1. NbS₄Se₂Sn₂ (C2/m), two-dimensional structure, 2L: HSE06+D3(BJ) density of states within about 0.2 eV of the Fermi level 0.170 states/eV per atom
2. AgF₈La₂(010) slab (C2/m), slab thickness = 5.6 Å: HISS density of states within about 0.2 eV of the Fermi level 0.370 states/eV per atom
3. thortveitite-type indium disilicate, platinum-on-indium substitution (Pt_In), 1/6 substitution: hybrid DFT (HSE06) substitution energy 4.83 eV
4. Al₂NiPt (I4̄m2), iron-on-platinum substitution (Fe_Pt), 1/9 substitution: MACE-MPA-0 (machine-learned potential) substitution energy 1.58 eV
5. MgS₂Sc (R3̄m): PET-MAD-S 1.6 (machine-learned potential) lowest optical phonon at the zone centre (negative if imaginary) 206.3 cm⁻¹
6. CdCo₂Si (Cmmm): DFT (r2SCAN) elastic Debye temperature 461.0 K
7. ReSSe₃W (Pmn2₁), two-dimensional structure, 1 monolayer: DFT-LDA (remark: doubtful: the cells may differ in a second way, such as a distortion that only some of them made, so their differences needn't come from the stated change) density of states within about 0.2 eV of the Fermi level 0.475 states/eV per atom
8. AgIn₂Ni₂ (P3m1): PET-OMat-S (machine-learned potential) (remark: without LO-TO splitting) highest zone-center phonon 223 cm-1
9. ordered ScP₀.₂As₀.₈ (Immm): DFT (r2SCAN) volume 20.2 Å³/atom
10. Ir₂MgSn₂(112̄0) slab (P3̄m1), slab thickness = 8.9 Å: PET-OMat-S (machine-learned potential) surface energy 0.97 J/m2
11. ilmenite-type calcium stannate: r2SCAN50 theoretical widest gap near the Fermi level 8.122 eV, theoretical gap between filled and empty levels 8.122 eV [experiment: band gap = 4.4 eV (powder, optical absorption)]
12. BiTe₃Y₄ (Cmmm): DFT (r2SCAN) density of states within about 0.4 eV of the Fermi level 0.488 states/eV per atom
13. CrGe₂LiO₆(001) slab (C2/c), slab thickness = 10.2 Å: r2SCAN+rVV10 (remark: doubtful: it includes the strain energy of another functional's geometry) surface energy 1.49 J/m2
14. Pt8Ni (I4/mmm): DFT (r2SCAN) (remark: doubtful) magnetic moment 0.31 μB/atom
15. Co₄GaSe₈(001) slab (F4̄3m), slab thickness = 15.0 Å: vdW-DF3-opt1 density of states within about 0.2 eV of the Fermi level 0.503 states/eV per atom
16. MoRu₆, film, in (001) orientation,, ~12 Å thick ({210} of the parent cubic lattice), outermost Ru replaced by Ni: N12 density of states within about 0.2 eV of the Fermi level 1.118 states/eV per atom